Ti2SeS (Imm2) | r2SCAN+SOC (remark: doubtful) | density of states within about 0.2 eV of the Fermi level 0.174 states/eV per atom
monoclinic ordered NiSi0.25Ge0.75 (Pm), +3% biaxial strain parallel to (001) | DFT-PBE | density of states within about 0.2 eV of the Fermi level 0.294 states/eV per atom | energy relative to the unstrained cell 15.40 meV/atom | mean in-plane stress, positive in tension 5.737 GPa
NbCrCN (P3m1), on the lattice of NbMoCN | DFT-r2SCAN (remark: doubtful) | density of states within about 0.2 eV of the Fermi level 0.518 states/eV per atom | mean Fermi velocity 2.297 10⁵ m/s
trigonal SnTi2CGe2 (P3m1), lattice fixed to that of SnSi2CGe2 | rev-vdW-DF2 | density of states within about 0.2 eV of the Fermi level 0.588 states/eV per atom
ZrNi2 (Fd-3m) | DFT-PBEsol | density of states within about 0.2 eV of the Fermi level 1.015 states/eV per atom
monoclinic ordered Zr0.25Hf0.75N (C2/m), lattice fixed to that of ZrTi3N4 | DFT (LDA) | density of states within about 0.2 eV of the Fermi level 0.266 states/eV per atom
L11 CoPt, ε_[0001] = -1.5%, uniaxial | DFT-PBEsol | density of states within about 0.2 eV of the Fermi level 1.057 states/eV per atom | mean Fermi velocity 3.923 10⁵ m/s | spin polarisation near the Fermi level -63.94 % | largest spin moment on one atom 1.835 μB | energy relative to the unstrained cell 3.818 meV/atom | uniaxial stress, positive in tension -5.799 GPa [experiment: CoPt (P4/mmm): ordered moment 1.7 μB (for Co, on a powder)]
orthorhombic CoNiGeSi (Pmm2), -1% biaxial strain parallel to (100) | optB86b-vdW (remark: doubtful: it relaxed to a cell whose proportions differ from the given one's by over 8%) | density of states within about 0.2 eV of the Fermi level 0.568 states/eV per atom | mean Fermi velocity 3.071 10⁵ m/s | energy relative to the unstrained cell 1.235 meV/atom | mean in-plane stress, positive in tension -1.585 GPa
eta-Hf3N2 (R-3m), ε_[0001] = -1%, uniaxial | PW91 | density of states within about 0.2 eV of the Fermi level 0.308 states/eV per atom
Mg2Pb (Fm-3m), +1.5% uniaxial strain along [001] | PW91 | density of states within about 0.2 eV of the Fermi level 0.098 states/eV per atom | energy relative to the unstrained cell 0.954 meV/atom | uniaxial stress, positive in tension 0.645 GPa
3C-silver | DFT-PBEsol | density of states within about 0.2 eV of the Fermi level 0.263 states/eV per atom | mean Fermi velocity 14.19 10⁵ m/s | Drude plasma energy (mean over directions) 9.225 eV | resistivity times mean free path, ρλ (mean over directions) 8.323 10⁻¹⁶ Ω m² | energy relative to the P63/mmc structure -0.32 meV/atom [experiment: plasma energy 9.2 eV (Drude plasma energy)]
EuGeP2 (P3m1) | DFT-r2SCAN (remark: doubtful) | density of states within about 0.2 eV of the Fermi level 0.920 states/eV per atom | spin polarisation near the Fermi level 74.94 %
monoclinic Ta2W2Mo3 (C2/m), -2.4% biaxial strain parallel to (001) | DFT-PBEsol | density of states within about 0.2 eV of the Fermi level 0.465 states/eV per atom | energy relative to the unstrained cell 23.73 meV/atom | mean in-plane stress, positive in tension -9.759 GPa
rhombohedral silver ferrite (AgFeO2) (R-3m), ε_[1-100] = +3%, uniaxial | DFT-r2SCAN | density of states within about 0.2 eV of the Fermi level 0.767 states/eV per atom | mean Fermi velocity 1.908 10⁵ m/s | spin polarisation near the Fermi level -11.94 % | largest spin moment on one atom 2.179 μB
trigonal zirconium ditelluride (ZrTe2) (P-3m1) | LDA (VWN) | density of states within about 0.2 eV of the Fermi level 0.345 states/eV per atom | mean Fermi velocity 5.347 10⁵ m/s
tetragonal TiPd2Mg (P4/mmm) | DFT-PBEsol (remark: doubtful: the average over energy may be far from the value at the Fermi level itself, and can even change the other way) | density of states within about 0.2 eV of the Fermi level 0.980 states/eV per atom
BiTaSe4 (P-6m2), +1.5% biaxial strain in the (0001) plane | DFT-r2SCAN | density of states within about 0.2 eV of the Fermi level 0.736 states/eV per atom
HfTiSe2Te2 (P3m1), -0.5% biaxial strain in the (0001) plane | r2SCAN+D3(BJ) (remark: doubtful) | density of states within about 0.2 eV of the Fermi level 0.223 states/eV per atom
hexagonal SnReSe4 (P-6m2) | r2SCAN+rVV10 | density of states within about 0.2 eV of the Fermi level 0.429 states/eV per atom
rhombohedral AgSn (R-3m) | DFT-PBEsol | density of states within about 0.2 eV of the Fermi level 0.328 states/eV per atom
hcp scandium | DFT-r2SCAN | density of states within about 0.2 eV of the Fermi level 1.935 states/eV per atom | mean Fermi velocity 2.356 10⁵ m/s
CrNbS2Se2 (P2/m), -2.4% uniaxial strain along [010] | rev-vdW-DF2 | density of states within about 0.2 eV of the Fermi level 0.449 states/eV per atom | spin polarisation near the Fermi level 15.65 % | largest spin moment on one atom 2.337 μB | energy relative to the unstrained cell 4.496 meV/atom | uniaxial stress, positive in tension -2.890 GPa
NbSnS4 (C2/m) | rev-vdW-DF2 | density of states within about 0.2 eV of the Fermi level 0.415 states/eV per atom
tetragonal PbRuO3 (I4/mcm) | revPBE | density of states within about 0.2 eV of the Fermi level 0.571 states/eV per atom | spin polarisation near the Fermi level -40.39 % | largest spin moment on one atom 0.967 μB
hexagonal Ni2In (P63/mmc) | DFT-r2SCAN (remark: doubtful: the average over energy may be far from the value at the Fermi level itself, and can even change the other way) | density of states within about 0.2 eV of the Fermi level 0.578 states/eV per atom
tetragonal ZrCr2N3 (I4/mmm) | PW91 (remark: not the ground state) | density of states within about 0.2 eV of the Fermi level 0.363 states/eV per atom | spin polarisation near the Fermi level 24.14 % | largest spin moment on one atom 2.405 μB
orthorhombic Pb3Sn5 (C222) | MS2 | density of states within about 0.2 eV of the Fermi level 0.516 states/eV per atom
Mn3Co2Ni (Cmmm) | DFT-PBE | density of states within about 0.2 eV of the Fermi level 0.763 states/eV per atom | spin polarisation near the Fermi level 62.95 % | largest spin moment on one atom 3.089 μB
monoclinic ZrTa4C5 (C2/m), -1.2% biaxial strain parallel to (001) | DFT-PBE | density of states within about 0.2 eV of the Fermi level 0.286 states/eV per atom | energy relative to the unstrained cell 7.348 meV/atom | mean in-plane stress, positive in tension -8.561 GPa
tetragonal CoRuAl2 (P4/mmm) | r2SCAN+rVV10 | density of states within about 0.2 eV of the Fermi level 0.450 states/eV per atom | mean Fermi velocity 4.842 10⁵ m/s
orthorhombic Fe7Ni (Cmmm) | DFT-PBE | density of states within about 0.2 eV of the Fermi level 1.098 states/eV per atom | spin polarisation near the Fermi level -16.63 % | largest spin moment on one atom 2.476 μB
tetragonal SnCdS2 (P4mm), under 0.5 GPa | DFT (LDA) (remark: doubtful) | density of states within about 0.2 eV of the Fermi level 0.246 states/eV per atom